Fe2RhB2 in Cmmm by r²SCAN → magnetic moment 1.1 μB/atom
GdGa in Cmcm by r²SCAN → largest atomic moment 7.24 μB, magnetisation 1.82 T, size of the spin polarisation at Fermi level 14 %, lead of parallel spins over the best other order 6 meV per magnetic atom [experiment: ordered moment = 6.7 μB (for Gd, 3.6 K, neutron powder diffraction)]
Zr₂Ta₄InC₄Sb in P3m1 by r²SCAN → density 10.88 g/cm³, cohesive energy 7.21 eV/atom, states at Fermi level 0.26 per eV per atom
Y₃Pt₂Ge₃ (010) in Cmcm by r²SCAN → surface energy 1.1 J/m2
Li₃Ta₃B₈ in R3̄m by r²SCAN → bulk modulus 88 GPa
PtIn₇V₇O₂₈(SO₄) in P1 by r²SCANh → magnetic moment 0.0 μB/atom
Ga₂Al₈As₅P₅ in P1 by a learned potential, harmonic, on a structure that the potential relaxed and DFT didn't → lowest optical phonon at Γ (negative if imaginary) by a learned potential 80 cm⁻¹, highest phonon at Γ without the LO shift by a learned potential 446 cm⁻¹, lowest phonon among the waves that double the cell (negative if imaginary) by a learned potential 55 cm⁻¹, most imaginary phonon (negative, or 0 if there is none) by a learned potential 0 cm⁻¹, top of the phonon spectrum by a learned potential 476 cm⁻¹, mean phonon frequency by a learned potential 266 cm⁻¹
T1-Mo₅Si₃ (210) by r²SCAN → work function 4.5 eV
LiWN₂ in P6₃/mmc, neutral nitrogen vacancy (V_N), N-rich by r²SCAN → formation energy -1.1 eV
HoTe₃ in P2₁ by r²SCAN+D4 → density 6.61 g/cm³, energy above competing phases 122 meV/atom, states at Fermi level 0.41 per eV per atom
CsZr12Si12Te7Se5I in Amm2 by r²SCAN+rVV10 → mean surface energy of the equilibrium shape 0.40 J/m², share of the equilibrium shape on its main form of face 79 %, flatness of the equilibrium shape 7.57, elongation of the equilibrium shape 1.01, sphericity of the equilibrium shape 0.51, formation energy of a 5 nm particle -0.938 eV per atom
ZnGaAl₂SiN₅ in P2₁ by HSE → formation energy -1.1 eV/atom
PtBe₃ in I4/mmm by r²SCAN → volume 10 Å³/atom
KW2O4F5 in I-42m, (001) surface by HSE06, as a correction to r²SCAN+rVV10 → ionisation energy by HSE06 10.14 eV, electron affinity by HSE06 at the most stable face 4.97 eV
LiBa₂OsO₆ in Fm3̄m, neutral oxygen vacancy (V_O) by r²SCAN → change of the net moment by a vacancy 2.15 μB
LiMgGaO₃ in Cmc2₁ by DD-r²SCANH with spin-orbit coupling → excess of the least direct gap over the band gap by DD-r2SCANH 0.00 eV
SrSi6N8 in Imm2 by r²SCAN → volume 12 Å³/atom [experiment: volume = 11.64 Å³/atom (diffraction)]
Ni2Cu2Zn3 in I4/mmm, (107) surface by r²SCAN (remark: on (107), nearest to Ni) → barrier to splitting gaseous H2 in r2SCAN 0.1 eV
Ca₃BeV₁₂O₃₂ (110) in P1 by r²SCAN (remark: may be polar) → surface energy 0.6 J/m2
KLiBaGeO₄ (100) in I4̄ by r²SCAN → adsorption energy of whole H2 in r2SCAN -0.09 eV
PbGe₇Si₈S₃₂ in P4̄ by r²SCANh → theoretical band gap with spin-orbit coupling 2.52 eV, density 2.89 g/cm³, energy above competing phases 41 meV/atom
Ca₅Pd₂Ga in I4/mcm by r²SCAN → bulk modulus 39 GPa
MgPt2O4(OH)F in P63/m by r²SCAN, with faces that a learned potential relaxed and DFT didn't → formation energy of a 5 nm particle, from slabs that a learned potential relaxed and DFT didn't -1.279 eV per atom
Zr₃Ga (010) in Pmma by r²SCAN → surface energy 1.7 J/m2